compound; symmetry; case; functional; remark; result; measured
GaAl6Sb7; R3m; Ga_Sb× (site 2 of 7), 42-atom cell; mTASK; doubtful; computed widest band gap in the vicinity of the Fermi level 0.851 eV; -
Ag2CdGeS4; Pmn21; Bi_Ge, 1 in 4; LC-ωPBE; -; "computed widest band gap in the vicinity of the Fermi level 2.462 eV; computed HOMO-LUMO gap 0.000 eV"; undoped Ag2CdGeS4 (Pna21): optical gap = 2.32 eV (at an unstated temperature, by diffuse reflectance spectroscopy)
Na2CdGeSe4; I-4; Sb_Ge, 1 in 4; HSE06; -; "computed widest band gap in the vicinity of the Fermi level 1.220 eV; computed HOMO-LUMO gap 0.507 eV; total magnetization of the cell 1 μ_B; max. atomic spin moment ms 0.151 μ_B"; -
Pb3Zr2TiO9; Amm2; Sb_Zr, 1 in 4; HSE06; -; "computed widest band gap in the vicinity of the Fermi level 2.895 eV; computed HOMO-LUMO gap 0.000 eV"; -
Ba2Sn3S8; C2/m; As_S (site 2 of 3), 1 in 16; CAM-B3LYP; -; "computed widest band gap in the vicinity of the Fermi level 3.879 eV; computed HOMO-LUMO gap 3.879 eV; total magnetization of the cell 1 μ_B; max. atomic spin moment ms 0.419 μ_B"; -
RbZn2BO3Cl2; R32; -; HSE06; -; "computed widest band gap in the vicinity of the Fermi level 5.539 eV; computed HOMO-LUMO gap 5.539 eV"; optical gap = 6.26 eV (UV absorption)
Rb2MnSe2; Ibam; Fe substituting for Mn, 1 in 6; r2SCAN; not the ground state; "computed widest band gap in the vicinity of the Fermi level 0.881 eV; computed HOMO-LUMO gap 0.881 eV"; -
SrCaNI; P63mc; V_N×, 32-atom cell; PBEsol; doubtful; computed widest band gap in the vicinity of the Fermi level 0.738 eV; -
H2ZnSO5; C2/c; V_O× (next to 1 H and 1 S), 36-atom cell; r2SCAN+D4; -; "computed widest band gap in the vicinity of the Fermi level 4.297 eV; computed HOMO-LUMO gap 4.297 eV"; -
CaZnPH; R-3m; -; HSE06; -; "computed widest band gap in the vicinity of the Fermi level 1.534 eV; computed HOMO-LUMO gap 1.534 eV"; -
CsK2YI6; R3; -; HSE06; -; "computed widest band gap in the vicinity of the Fermi level 4.710 eV; computed HOMO-LUMO gap 4.710 eV"; -
Cu3TeS3F; R3m; -; HSE06; -; "computed widest band gap in the vicinity of the Fermi level 1.253 eV; computed HOMO-LUMO gap 1.253 eV"; -
Ca4NiO6; R-3c; -; HISS; doubtful; computed widest band gap in the vicinity of the Fermi level 3.578 eV; -
Y3CuSiSe7; P63; -; vdW-DF-cx; -; "computed widest band gap in the vicinity of the Fermi level 1.544 eV; computed HOMO-LUMO gap 1.544 eV"; -
orthorhombic magnesium germanium nitride; Pna21; -; HSE06; -; "computed widest band gap in the vicinity of the Fermi level 4.177 eV; computed HOMO-LUMO gap 4.177 eV"; MgGeN2 (Pna21): band gap = 4.28 eV (film, optical transmittance)
LaBiO3; P21/c; neutral La vacancy, 40-atom cell; DD-PBE0; doubtful; computed widest band gap in the vicinity of the Fermi level 1.325 eV; -
Tl2MoO4 (thallium(I) molybdate); C2; -; HSE06; -; "computed widest band gap in the vicinity of the Fermi level 4.457 eV; computed HOMO-LUMO gap 4.457 eV"; -
Sr2CN2ClBr; Cm; -; HSE06; -; "computed widest band gap in the vicinity of the Fermi level 5.332 eV; computed HOMO-LUMO gap 5.332 eV"; -
ordered Cd0.25Zn0.75Se; Pmm2; -; optB88-vdW; -; "computed widest band gap in the vicinity of the Fermi level 0.879 eV; computed HOMO-LUMO gap 0.879 eV"; Cd0.25Zn0.75Se (alloy, F-43m): band gap = 2.46 eV (film, 15 K, photoluminescence)
tetragonal germanium(IV) sulfide; I-42d; Ge_i×, 30-atom cell; GW (G0W0@r2SCAN); -; "computed widest band gap in the vicinity of the Fermi level 2.729 eV; computed HOMO-LUMO gap 2.729 eV"; undoped GeS2 (amorphous): optical gap = 3.15 eV
Na2PdSe2; Cmc21; Cl_Se (site 2 of 2), 8.33% Cl; LDA; doubtful: the moment doesn't fit the electron count, so bands are partly filled on this k-mesh; "computed widest band gap in the vicinity of the Fermi level 0.414 eV; computed HOMO-LUMO gap 0.000 eV"; -
SnBr2 (stannous bromide); P63/m; -; TASK; -; "computed widest band gap in the vicinity of the Fermi level 3.679 eV; computed HOMO-LUMO gap 3.679 eV"; SnBr2 (Pnma): band gap = 3.4 eV (powder, 300 K, diffuse reflectance)
Li3NbO4 (lithium orthoniobate); P2/c; Pb_Li (site 2 of 3), 1 in 12; DD-r2SCANH; -; "computed widest band gap in the vicinity of the Fermi level 3.194 eV; computed HOMO-LUMO gap 3.194 eV; total magnetization of the cell 1 μ_B; max. atomic spin moment ms 0.528 μ_B"; -
trigonal bismuth(III) phosphate; -; -; r2SCANh; -; "computed widest band gap in the vicinity of the Fermi level 5.720 eV; computed HOMO-LUMO gap 5.720 eV"; BiPO4 (phase not stated): band gap = 3.85 eV